Computed values

NaLiS [No. 129] / r2SCAN / volume 17.4 Å³/atom
LiCu [No. 227] / r2SCAN / volume 12.5 Å³/atom
HgAl4P4Se [R3m] / r2SCAN+rVV10 / volume 21.7 Å³/atom
In4AsTe3 [I4/mmm] / r2SCAN / volume 28.3 Å³/atom
V6NiGa [No. 200] / r2SCAN / volume 12.9 Å³/atom
W11Al4 [No. 2] / r2SCAN / volume 15.6 Å³/atom
YHf2N3 [P63mc] / r2SCAN / volume 12.4 Å³/atom
LaRh2Al3 [No. 63] / r2SCAN / volume 18.4 Å³/atom
Hf5Ge3 [No. 193] / r2SCAN / volume 18.9 Å³/atom
rhombohedral Al4C3 / r2SCAN / volume 11.5 Å³/atom; vs experiment: volume 11.42 Å³/atom (diffraction)
Ti3AlB4 [No. 187] / PBEsol / volume 10.6 Å³/atom
CaSiO3 [No. 15] / r2SCAN / volume 12.5 Å³/atom; vs experiment: CaSiO3 (P-1): volume 12.18 Å³/atom (diffraction)
VFe [Fd-3m], no spin / r2SCAN / volume 11.4 Å³/atom; vs experiment: VFe (Pm-3m): volume 12.32 Å³/atom (diffraction)
chalcopyrite AgAlTe2 / r2SCAN+rVV10 / volume 30.3 Å³/atom; vs experiment: volume 29.31 Å³/atom (diffraction)
Nd4AsS3 [No. 139] / r2SCAN+rVV10 / volume 24.5 Å³/atom
ThSc2 [No. 166] / r2SCAN / volume 27.1 Å³/atom